rutile NbO2 (external pressure of 9 GPa) was studied in PET-OMat-S (machine-learned potential), where its mean atomic volume equals 11.8 Å3/atom. Measurements on NbO2 (I41/a) at ambient pressure find a volume of 11.68 Å³/atom (diffraction).

Sc6HgAlC2 (space group P4/mmm) (-2.25% biaxial strain in the (001) plane) was studied in LDA (VWN), where its calculated energy gap equals 0.00 eV.

Within DFT (r2SCAN), HgZn2S3 (space group P3m1) (+1% biaxial strain in the (0001) plane) is found to have a calculated energy gap of 0.80 eV.

Within DFT (r2SCAN), zincblende HgSe (+1.5% (001) biaxial strain) (remark: without LO-TO splitting) is found to have a highest Γ-point phonon frequency of 116 cm-1. In experiments on unstrained HgSe (F-43m), the highest zone-centre phonon is 133 cm⁻¹ (90 K, Raman scattering).

InB4AlSb6 (space group Cm) was studied in DFT-PBE, where its mean bond length between the B site and its 4 nearest neighbours equals 2.378 Å.

Ni3PdCo2Fe2 (space group Pmm2) was studied in LDA (VWN), where its N(E) within ~0.2 eV of EF equals 0.792 states/eV per atom, its spin polarization ratio near the Fermi energy equals -54.61 % and its maximum spin magnetic moment on a single atom equals 2.868 Bohr magnetons.

Within WC, spinel CdIn2O4 (space group Fd-3m) (+1% uniaxial strain along [110]) is found to have a mean atomic volume of 14.2 Å3/atom. In experiments on unstrained CdIn2O4 (Fd-3m), the volume is 13.75 Å³/atom (diffraction).

TaNbAl6 (space group C2/m) (at 4 GPa) was studied in PW91, where its calculated energy gap equals 0.00 eV.

AlAuRu3B7 (space group Pm) (+2% (001) biaxial strain) was studied in DFT-PBEsol, where its distance from boron to the furthest atom in its first coordination sphere equals 2.260 Å and its out-of-plane strain normal to (001) equals -2.587 %.

SnVHf2Se8 (space group P-3m1) (+4.5% [11-20]/[1-100] shear strain) was studied in PBE+D3(BJ), where its mean distance to the closest neighbouring atom equals 2.620 Å, its minimum distance from Hf to its nearest neighbors equals 2.644 Å and its distance from hafnium to the furthest atom in its first coordination sphere equals 2.679 Å.

SnGe3Se4 (space group Pm) (+1% uniaxial strain along [100]) was studied in DFT (r2SCAN), where its electron effective mass m* equals 0.22 m0.

WS2 (space group P63/mmc) (+2.4% (0001) biaxial strain) was studied in GFN1-xTB (tight binding), where its mean atomic volume equals 17.7 Å3/atom. Experimentally, unstrained WS2 (P63/mmc) has a volume of 17.68 Å³/atom (diffraction).

InMgTe2I (space group P2/m) was studied in DFT-PBEsol, where its mean atomic volume equals 32.2 Å3/atom.

ordered Ta0.5Nb0.5P (space group P-6m2) was studied in PET-OMat-S (machine-learned potential), where its E_form equals -0.54 eV/atom.

Within DFT-PBE, rock-salt LaAs (space group Fm-3m) (+4.5% biaxial strain in the (001) plane) is found to have a strain energy Es of 51.54 meV/atom and a direction-averaged in-plane stress σip (positive for tension) of 5.565 GPa.

Within PET-OMat-S (machine-learned potential), hcp Ru (space group P63/mmc) (+0.5% biaxial strain in the (0001) plane) is found to have a mean atomic volume of 13.9 Å3/atom. Measurements on unstrained Ru (P63/mmc) find a volume of 13.55 Å³/atom (diffraction).

Within DFT-PBEsol, Mg3STe2 (space group P3m1) is found to have a compression modulus of 41 GPa.

β-NaS (+1% (0001) biaxial strain) was studied in DFT-PBEsol, where its lowest zone-centre optic mode frequency (negative when imaginary) equals 66.03 cm-1.

Within DFT (LDA), rutile SnO2 (external pressure of 4 GPa) is found to have a directional harmonic mean hole mass ⟨1/mh*⟩⁻¹ of 1.351 m0.

Within HSE06@PBE, SnBaF4 (space group P4/nmm) is found to have a calculated energy gap of 4.41 eV.

Within DFT-PBEsol, ZnHgMgTe3 (space group Imm2) (-2% [010] uniaxial strain) is found to have a calculated energy gap of 0.67 eV.

NbSnCrO6 (space group R3) was studied in DFT (r2SCAN), where its net spin moment equals 0.11 μB/atom.

Within SevenNet-l3i5+D3(BJ) (machine-learned potential), GaInSSe (space group P-6m2) is found to have a compression modulus of 35 GPa.

Ni4RuSi10 (space group R-3m) was studied in SevenNet-0 (machine-learned potential), where its isotropic shear modulus μ (Hill approximation) equals 17.62 GPa, its aggregate Young's modulus Y (VRH) equals 50.87 GPa, its elastic stiffness constant C11 equals 173.6 GPa, its elastic stiffness constant C12 equals 137.7 GPa, its elastic stiffness constant C13 equals 135.3 GPa and its elastic stiffness constant C33 equals 195.5 GPa.

Within TPSS, PbMgIn2 (space group P63/mmc) is found to have a mean atomic volume of 28.8 Å3/atom.

Within DFT-PBE, KBiF6 (space group P42/mcm) is found to have an electron effective mass m* of 1.58 m0.

Within PET-MAD-S 1.6+D3(BJ) (machine-learned potential), Ge4S7Se (space group P3m1) is found to have an isotropic shear modulus μ (Hill approximation) of 24.50 GPa, an aggregate Young's modulus Y (VRH) of 62.75 GPa, an elastic stiffness constant C11 of 143.9 GPa, an elastic stiffness constant C12 of 57.67 GPa, an elastic stiffness constant C13 of 12.56 GPa and an elastic stiffness constant C33 of 51.05 GPa.

Within DFT-PBEsol, AlGaAsSb (space group P3m1) (-2% (0001) biaxial strain) is found to have a mean atomic volume of 24.9 Å3/atom.

ZrO2 (space group Pca21) was studied in DFT-PBE, where its unit cell dimension a equals 5.325 Å, its b-axis lattice constant equals 5.103 Å, its cell length c equals 5.131 Å, its density equals 5.870 g cm⁻³, its mean distance to the closest neighbouring atom equals 2.079 Å and its minimum distance from Zr to its nearest neighbors equals 2.048 Å. When it is measured, a = 5.26, b = 5.068, c = 5.077 Å (diffraction, on the paper's own axes). When ZrO2 (phase not stated) is measured, the density is 5.73 g/cm³ (free from Hf).

Within PET-OMat-S (machine-learned potential), Ni2ZrHfSi4 (space group Pm) (-3% (001) biaxial strain) is found to have a strain energy Es of 14.85 meV/atom and a direction-averaged in-plane stress σip (positive for tension) of -5.884 GPa.

Within DFT (r2SCAN), 8H-ZnS (space group P63mc) (+0.8% biaxial strain in the (0001) plane) is found to have a directional harmonic mean hole mass ⟨1/mh*⟩⁻¹ of 0.440 m0, a strain energy Es of 1.150 meV/atom and a direction-averaged in-plane stress σip (positive for tension) of 1.313 GPa. In the lab, unstrained ZnS (phase not stated) shows a hole mass of 0.59 m_e.

ordered GaTe0.25Se0.75 (space group P-3m1) (ordering with P-3m1 symmetry, 17% of pairs unlike) was studied in PET-OMAD-S+D3(BJ) (machine-learned potential), where its lowest zone-centre optic mode frequency (negative when imaginary) equals 14.60 cm-1.